Simulation summary

Compound, Symmetry, experiment, Method, Δn, Refr. index
SrV2O6, Pnma, -, "HSE06, of the electrons alone, at long wavelengths", 0.153, 1.965
CaCrO3, Pnma, -, "HSE06, on the structure from r2SCAN, of the electrons alone, at long wavelengths", 0.140, 2.542
Sc2Sn3O9, P63/mcm, -, "r2SCAN, of the electrons alone, at long wavelengths", 0.164, 2.046
InAlO3, P63/mmc, -, "HSE06, of the electrons alone, at long wavelengths", 0.067, 1.868
BaTa2O6, P-31m, -, "HSE06, of the electrons alone, at long wavelengths", 0.215, 1.872
Ba6La2Al4O15, Cc, -, "r2SCAN, of the electrons alone, at long wavelengths", 0.010, 1.937
NdFeO3, Pnma, "size of the birefringence 0.08 (single crystal, at 0-2.0 THz, between a and c axes, negligible temperature dependence, THz time-domain spectroscopy)", "HSE06, on the structure from r2SCAN, of the electrons alone, at long wavelengths", 0.025, 2.266
perovskite PrScO3, -, "PrScO3 (Pnma): refractive index 2.2 (film, ellipsometry at 400 nm)", "HSE06, of the electrons alone, at long wavelengths", 0.047, 2.065